formula, space group, theory, remark, result, experiment
ordered Na0.8Li0.2At, No. 166, r²SCAN+rVV10, -, calculated minimum direct band gap 3.22 eV; calculated band gap in the presence of spin-orbit coupling 2.32 eV; calculated smallest direct gap including spin–orbit coupling (SOC) 2.32 eV, -
Ge2NiO6Zn, No. 14, HSE06, -, calculated minimum direct band gap 3.77 eV, -
As2CaZn2, No. 164, r2SCAN, -, calculated minimum direct band gap 0.87 eV, -
CuIrO5Sr, No. 15, HSE06, -, calculated minimum direct band gap 1.12 eV, -
Cu2GeS2Se, No. 44, HSE06, -, calculated minimum direct band gap 0.69 eV; calculated band gap in the presence of spin-orbit coupling 0.69 eV; calculated smallest direct gap including spin–orbit coupling (SOC) 0.69 eV, -
C7H13N3O5, No. 4, HSE06, -, calculated minimum direct band gap 5.49 eV; calculated band gap in the presence of spin-orbit coupling 5.48 eV, -
TaNi3Se4, P-43m, HSE06, -, calculated minimum direct band gap 1.73 eV, -
BaMgSe2, No. 63, r²SCAN+rVV10, -, calculated minimum direct band gap 2.48 eV, -
NbO4Tc, No. 109, HSE06, -, calculated minimum direct band gap 2.05 eV, -
Cl8In2Np, No. 12, HSE06, -, calculated minimum direct band gap 2.98 eV, -
Ca2H2Te, No. 139, r2SCAN, -, calculated minimum direct band gap 2.12 eV; calculated band gap in the presence of spin-orbit coupling 1.59 eV, -
UNb3O10, Fddd, HSE06, -, calculated minimum direct band gap 2.26 eV, -
Br4CsInMn, No. 11, HSE06, -, calculated minimum direct band gap 3.47 eV, -
F5FrK4, No. 12, HSE06, -, calculated minimum direct band gap 7.46 eV; calculated band gap in the presence of spin-orbit coupling 7.14 eV; calculated smallest direct gap including spin–orbit coupling (SOC) 7.24 eV, -
CeCs3Pm3S8, No. 166, HSE06, 4f levels left out, calculated minimum direct band gap 2.49 eV, -
Cl7Cs2KPb2, No. 139, HSE06, -, calculated minimum direct band gap 3.22 eV; calculated band gap in the presence of spin-orbit coupling 2.18 eV; calculated smallest direct gap including spin–orbit coupling (SOC) 2.18 eV, -
CuIrPtS4, No. 74, r2SCAN, -, calculated minimum direct band gap 0.30 eV; calculated band gap in the presence of spin-orbit coupling 0.30 eV, -
FeLi4NbO6, No. 5, HSE06, -, calculated minimum direct band gap 3.83 eV, -
Cs3Bi2P3S12, P21/c, HSE06, -, calculated minimum direct band gap 2.98 eV; calculated band gap in the presence of spin-orbit coupling 2.34 eV; calculated smallest direct gap including spin–orbit coupling (SOC) 2.44 eV, -
BiSb3Te6, No. 11, HSE06, -, calculated minimum direct band gap 0.86 eV; calculated band gap in the presence of spin-orbit coupling 0.18 eV; calculated smallest direct gap including spin–orbit coupling (SOC) 0.32 eV, "BiSb3Te6 (alloy, R-3m): band gap 0.17 eV (FTIR absorption edge)"
Br6InNa3Rb2, No. 12, HSE06, -, calculated minimum direct band gap 3.90 eV; calculated band gap in the presence of spin-orbit coupling 3.63 eV, -
BaGa2SnS6, C2/c, HSE06, -, calculated minimum direct band gap 1.29 eV; calculated band gap in the presence of spin-orbit coupling 1.26 eV; calculated smallest direct gap including spin–orbit coupling (SOC) 1.26 eV, -
Ca3Ga3O14SbSi2, No. 150, HSE06, -, calculated minimum direct band gap 5.66 eV; calculated band gap in the presence of spin-orbit coupling 5.51 eV; calculated smallest direct gap including spin–orbit coupling (SOC) 5.65 eV, -
Ag3CeTe3, No. 148, r²SCAN+rVV10, -, calculated minimum direct band gap 0.95 eV, -